1. NbSe2 (space group P6_3/mmc, hexagonal), (0001)-plane biaxial strain: -1%: rev-vdW-DF2 volume per atom 21.2 Å³ per atom; vs experiment: unstrained NbSe2 (P-6m2): volume 22.24 Å³/atom (diffraction)
2. MnPd5 (space group Amm2, orthorhombic), uniaxially strained by -0.75% along [100]: PBEsol longest Pd bond length in the first coordination shell 2.752 Å, average lateral strain 0.259 %
3. Ti4AlC2O (space group P-6m2, hexagonal): HSE06 lowest zone-center optical phonon frequency (negative if imaginary) 106.8 cm⁻¹
4. CeVO4 (space group I4_1/a, tetragonal): PBEsol formation energy per atom -2.96 eV per atom
5. BaMoSe3 (space group Pm-3m): r2SCAN+SOC density of electronic states g(E) within roughly 0.2 eV on either side of the Fermi level 0.655 states/eV per atom
6. TaTcIrAl (space group P42/mmc): PBEsol+DMFT largest screened d-shell local moment in the paramagnetic phase 0.049 Bohr magnetons, maximum short-time (τ = 0) d-shell moment 1.579 Bohr magnetons, quasiparticle mass renormalization 1.040
7. Sr2CaPBi (space group P4/mmm), at 3 GPa: HSEsol calculated min. direct gap 0.398 eV
8. BaCrF6 (space group R-3m, rhombohedral), spin polarisation off: SOGGA density of electronic states g(E) within roughly 0.4 eV on either side of the Fermi level 1.035 states/eV per atom
9. ordered MgSe0.5S0.5 (space group P-4m2, tetragonal), uniaxially strained by -1% along [100]: r2SCAN (remark: doubtful) mh* (harmonic average over directions) 0.682 m_0
10. Ag7Cu3 (space group C2/m, monoclinic): r2SCAN+SOC density of electronic states g(E) within roughly 0.2 eV on either side of the Fermi level 0.260 states/eV per atom
11. CaPbMo2O8 (space group I-4, tetragonal): r2SCAN mh* (harmonic average over directions) 1.865 m_0
12. AuZn8 (space group I4/mmm): r2SCAN density of electronic states g(E) within roughly 0.2 eV on either side of the Fermi level 0.302 states/eV per atom
13. ordered Ge0.5Si0.5O2 (space group Cc, monoclinic): r2SCAN ΔE relative to the Cm ordered structure (75% unlike pairs) -3.455 meV atom⁻¹
14. Y2TiIrSi2 (space group P-4m2): WC density of electronic states g(E) within roughly 0.2 eV on either side of the Fermi level 1.094 states/eV per atom, spin polarisation in the vicinity of the Fermi level -1.26 %, largest local magnetic moment (spin contribution) 0.053 Bohr magnetons
15. CrGaB2O6 (space group R-3, rhombohedral): WC volume per atom 8.7 Å³ per atom
16. NdScAs (space group I4/mmm): r2SCAN (remark: doubtful: the cell isn't fully relaxed) formation energy per atom -1.24 eV per atom
17. NpCuPO (space group P4/nmm), +2.4% uniaxial strain along [001]: SCAN+rVV10 density of electronic states g(E) within roughly 0.2 eV on either side of the Fermi level 1.339 states/eV per atom, spin polarisation in the vicinity of the Fermi level 94.99 %, largest local magnetic moment (spin contribution) 3.369 Bohr magnetons
18. Ru2PtNiN (space group P4/mmm, tetragonal), under 10 GPa pressure: PBEsol volume per atom 11.6 Å³ per atom
19. Mg4TiSnO8 (space group P-1, triclinic): MACE-MPA-0 (machine-learned potential) Hill-averaged shear modulus GH 60.50 GPa, polycrystalline Young's modulus (Hill) 157.4 GPa, VRH Poisson's ratio 0.301, polycrystalline P-wave velocity 7.591 km/s, vt (polycrystal) 4.050 km/s, Debye temperature (elastic) 578.9 K
20. Ti5Fe (space group Cmmm): PBEsol+DMFT largest screened d-shell local moment in the paramagnetic phase 0.189 Bohr magnetons, maximum short-time (τ = 0) d-shell moment 1.695 Bohr magnetons, quasiparticle mass renormalization 1.230
21. Ti2MnIn (space group P4/mmm, tetragonal), under 4 GPa pressure: r2SCAN volume change -2.692 %
22. Na3LuCl6 (space group R3, rhombohedral): r2SCAN0 calculated band gap Eg 7.95 eV
23. CoPd2 (space group Immm, orthorhombic), (001)-plane biaxial strain: +1.5%: PBEsol lattice parameter along the a axis 2.720 Å, length of lattice vector b 3.757 Å, c 7.978 Å, density 11.07 g cm⁻³, mean nearest-neighbor separation 2.622 Å, d_min(Co–first shell) 2.659 Å
24. SrMnInP (space group P4/nmm, tetragonal): HSE06 density of electronic states g(E) within roughly 0.2 eV on either side of the Fermi level 0.341 states/eV per atom, spin polarisation in the vicinity of the Fermi level -37.50 %, largest local magnetic moment (spin contribution) 4.380 Bohr magnetons